Computed values

LaYO$_4$ in P1, triclinic by DFT (PBEsol) => volume per atom 13.9 A^3/atom
Rb5CuO2Te in P4/mmm by DFT (PBEsol) (remark: without LO-TO splitting) => top zone-centre optical mode 617 cm-1
BaSiS$_3$ in C2/m, monoclinic, cell parameters taken from BaSiSe$_3$ by MGGAC => calculated minimum vertical band gap 4.013 eV
YHSeS in Pm, monoclinic by vdW-DF3-opt1 => volume per atom 22.1 A^3/atom
VFeSb in P6$_3$/mmc, hexagonal, -1.5% [1$\bar{1}$00] uniaxial strain by HSE06 hybrid DFT => DOS within ~0.2 eV of E$_F$ 0.423 states/eV per atom
Nb2WAu2 in I4/mmm by r2SCAN meta-GGA => bulk resistivity at room temperature 36.8 micro-ohm cm
SnHgS$_2$ in R3m, rhombohedral by DFT (PBEsol) (remark: without LO-TO splitting) => top zone-centre optical mode 294 cm-1
Na$_2$InGaH$_4$ in Amm2, orthorhombic, +2.4% [001] uniaxial strain by PBEsol+D3 => calculated minimum vertical band gap 1.005 eV
TiSi$_4$TaC$_6$ in P3m1, trigonal, under biaxial strain of +2.4% in the (10$\bar{1}$0) plane by N12 => volume per atom 11.4 A^3/atom
ScTaO4 in C2/c by SevenNet-0 (machine-learned potential) => formation enthalpy -3.18 eV per atom
YHfNbO$_6$ in P$\bar{3}$1c, trigonal, cell parameters taken from LaHfNbO$_6$ by r2SCAN meta-GGA => ⟨d$_{NN}$⟩ 2.070 Å, Y-site bond length averaged over the 6 nearest neighbours 2.406 Å
MgCd$_4$Se$_5$ in I$\bar{4}$m2, tetragonal by r2SCAN meta-GGA => formation enthalpy -0.90 eV per atom
SrCaCl$_4$ in P4/mmm, tetragonal, 1/1 SL by PET-MAD-S 1.6 (machine-learned potential) => arithmetic mean of the Voigt and Reuss shear moduli 13.33 GPa, polycrystalline Young's modulus (Hill) 36.17 GPa, ν$_{VRH}$ 0.357, polycrystalline longitudinal sound velocity 4.633 km/s, polycrystalline transverse sound velocity 2.186 km/s, Debye temperature derived from elastic moduli 244.9 K
MoRh$_3$Al$_2$ in P4/mmm, tetragonal by HSE06 hybrid DFT => volume per atom 13.4 A^3/atom
Hg3PClI2 in Pm by DFT (PBEsol) => electron effective mass 0.13 m_0
Y3Ga in P4/mmm by r2SCAN meta-GGA => DOS within ~0.2 eV of E$_F$ 1.044 states/eV per atom, ⟨v$_F$⟩ 2.608 10⁵ m/s, direction-averaged Drude plasma frequency 3.117 eV, bare in-plane plasma frequency ω$_p$,ab 3.122 eV, Drude ħω_p (c-axis component) 3.105 eV, ⟨ρλ⟩ (orientational average) 16.69 10⁻¹⁶ Ω m²
Ni$_8$Sn in I4/mmm, tetragonal, under biaxial strain of +1.5% in the (001) plane by SevenNet-l3i5 (machine-learned potential) => lowest zone-center optical phonon frequency (negative if imaginary) 111.7 cm-1
Y$_3$LuB$_4$ in Cm, monoclinic by r2SCAN+SOC => DOS within ~0.2 eV of E$_F$ 0.583 states/eV per atom
ZnAu$_2$GeS$_2$Se$_2$ in C2, monoclinic by r2SCAN meta-GGA (remark: doubtful) => static relative permittivity 8.3
CsNaTiO$_3$ in Cmcm, orthorhombic by HSE06 hybrid DFT => unit-cell parameter a 6.010 Å, b lattice parameter 11.38 Å, unit cell dimension c 5.605 Å, density 4.363 g cm⁻³, ⟨d$_{NN}$⟩ 2.115 Å, average distance from Cs to its 22 nearest neighbors 3.459 Å [measured: a = 6.014 Å (powder, Guinier-Simon X-ray diffraction, on the paper's own axes)]
Ag$_3$Ga in Pm$\bar{3}$m, cubic by r2SCAN meta-GGA => density 9.640 g cm⁻³, ⟨d$_{NN}$⟩ 2.883 Å, unit-cell parameter a 4.077 Å, Ga-site bond length averaged over the 12 nearest neighbours 2.883 Å
Mg$_3$Sc$_3$Zn$_2$Al in P$\bar{6}$2m, hexagonal, cell parameters taken from Mg$_3$Y$_3$Zn$_2$Al by r2SCAN meta-GGA => phonon-induced electrical resistivity parallel to the basal plane at 300 K 97.14 micro-ohm cm, phonon-limited resistivity along the c axis at 300 K 23.41 micro-ohm cm, e-ph coupling constant 0.379, electronic mean free path ℓ at 300 K 4.646 nm
Zr$_6$AgIn in Pm$\bar{3}$, cubic by SevenNet-l3i5 (machine-learned potential) => incompressibility 93 GPa
Ti$_6$Nb$_2$MoNi$_3$ in Cmmm, orthorhombic by r2SCAN meta-GGA => formation enthalpy -0.19 eV per atom
SnSi$_2$ in I4$_1$/amd, tetragonal, under biaxial strain of -1.5% in the (001) plane by r2SCAN meta-GGA => lowest zone-center optical phonon frequency (negative if imaginary) 71.56 cm-1, isotropic average of the lattice thermal conductivity tensor at 300 K 47.26 W/(m·K), κ$_{lat}$ ⊥ c at 300 K 53.53 W/(m·K), c-axis phonon thermal conductivity κ$_{ph}$ at T = 300 K 34.71 W/(m·K), isotropic average of the lattice thermal conductivity tensor at 300 K in the absence of isotopic disorder 54.66 W/(m·K)
CaMgLuWO6 in Cm, on the lattice of CaMgScWO6 by r2SCAN meta-GGA => DOS within ~0.2 eV of E$_F$ 0.465 states/eV per atom
Hf$_2$ZrTaSi$_2$ in Fmm2, orthorhombic by HSE06 hybrid DFT => formation enthalpy -0.78 eV per atom
CuPt$_4$ in Fmmm, orthorhombic by MACE-MPA-0 (machine-learned potential) => highest zone-center phonon frequency of the computed cell 203.6 cm-1
MoRu$_3$Si$_2$ in P4/mmm, tetragonal by r2SCAN meta-GGA => volume per atom 13.1 A^3/atom
Pt2CuAl in I4/mmm by optPBE-vdW => DOS within ~0.2 eV of E$_F$ 0.237 states/eV per atom, ⟨v$_F$⟩ 9.723 10⁵ m/s, ΔE (vs. P4/mmm phase) -10.60 meV atom⁻¹
Pt$_3$S$_2$Se$_4$ in P$\bar{3}$m1, trigonal by optB88-vdW => DOS within ~0.2 eV of E$_F$ 0.196 states/eV per atom
Zr$_3$WN$_4$ in Pmm2, orthorhombic by PET-OMat-S (machine-learned potential) => volume per atom 11.5 A^3/atom